First-principles data

| formula | symmetry | observed | theory | V/N [A^3/atom] |
|---|---|---|---|---|
| rhombohedral CsYTe₃O₈ | R3̄ | volume = 17.48 Å³/atom (298 K, diffraction) | r²SCAN+rVV10 | 17.0 |